DFT results

* CoAg2Cu2 (space group I4/mmm): GGA-PBEsol calculated band gap 0.00 eV
* Sn2Ge3C (space group Cm): r²SCAN-L calculated band gap 0.00 eV
* ZrTaCoSi2(100) surface (space group I-4m2), 3.8 Å thick: HSE calculated band gap 0.00 eV
* Pd2Ge (space group I4/mmm): r²SCAN+rVV10 calculated band gap 0.00 eV
* Sr6N2OF3(010) surface (space group C2/m), 11.1 Å thick: GGA-PBEsol calculated band gap 0.00 eV
* Y3Ru2Zn (space group P4/mmm): optB86b-vdW calculated band gap 0.00 eV
* Cd2SSe(110) surface (space group I41/amd), 3.9 Å thick: HISS calculated band gap 2.18 eV
* TaW5Mo6 (space group Immm): HSE calculated band gap 0.00 eV
* Sr3V2O8 (space group R-3m): HSE calculated band gap 5.37 eV; vs measured: optical gap 3.85 eV (rhombohedral, fundamental absorption boundary, optical absorption)
* MgZn3SeTe3(010) surface (space group Cm), 8.5 Å thick: HISS calculated band gap 3.22 eV
* HfN(10-10) surface (space group P63/mmc), 10.8 Å thick: HSE calculated band gap 0.00 eV; vs measured: bulk HfN (Fm-3m): band gap 0 eV (a metal, no gap)
* LaAuS2(010) surface (space group C2/m), 4.6 Å thick: HSE03 calculated band gap 3.07 eV
* TiFe2Si (space group Fm-3m), (110) surface, 9.9 Å film: LDA calculated band gap 0.00 eV; vs measured: TiFe2Si (full Heusler L2_1, Fm-3m): band gap 0.4 eV (film, 300 K, optical absorption)
* Sr3SeTe2(001) surface (space group Immm), 13.8 Å thick: GW (G₀W₀@PBEsol) calculated band gap 3.02 eV
* Sc5SiSe4(100) surface (space group I4/m), 8.6 Å thick: HSEsol calculated band gap 0.00 eV
* CaMgGe (space group P4/nmm): revPBE0 calculated band gap 1.20 eV
* Y3CBi (space group P63/mmc): LDA calculated band gap 0.00 eV
* Cr2SnSi3 (space group C2): HSE calculated band gap 0.42 eV
* ScHfTi6 (space group Amm2): TM calculated band gap 0.00 eV
* Ni4Au2Sn7(100) surface (space group C2/m), 13.2 Å thick: GGA-PBEsol calculated band gap 0.00 eV
* Ba2SrCaP2O (space group Immm): HSE calculated band gap 1.13 eV
* PtCu4(101) surface (space group I4/mmm), 10.8 Å thick: HSE12s calculated band gap 0.00 eV
* InVCGe (space group R3m): rev-vdW-DF2 calculated band gap 0.00 eV
* Ba3Ti2O7 (space group I4/mmm): GW (G₀W₀@r²SCAN) calculated band gap 3.53 eV
* BaPdIn (space group C2/m): HSE calculated band gap 0.00 eV
* Sc5GeTe5(100) surface (space group C2/m), 6.0 Å thick: HSE calculated band gap 0.00 eV
* AgCrP2S6 (space group P2/c), sheet, 1 layer: HSE (remark: not the ground state) calculated band gap 2.29 eV; vs measured: bulk AgCrP2S6 (P2/c): optical gap 1.32 eV (300 K, absorption onset from transmission and reflection)
* Ag2GeS3(100) surface (space group Imm2), 7.6 Å thick: r²SCAN calculated band gap 1.45 eV; vs measured: Ag2GeS3 (Cmc21): optical gap 2.04 eV (extrapolated as for an indirect gap, at an unstated temperature, by diffuse reflectance, on a polycrystalline sample)
* Hf3PTe3(010) surface (space group P21/m), 7.6 Å thick: r²SCAN+SOC calculated band gap 0.00 eV
* Mg3La4Y(110) surface (space group P4/mmm), 8.2 Å thick: r²SCAN calculated band gap 0.00 eV
* LaNi2Ga(10-10) surface (space group P63/mmc), 3.6 Å thick: GGA-PBEsol calculated band gap 0.00 eV
* Hg2Zn2S3Te (space group P3m1), (11-20) surface, 10.1 Å film: HISS calculated band gap 1.72 eV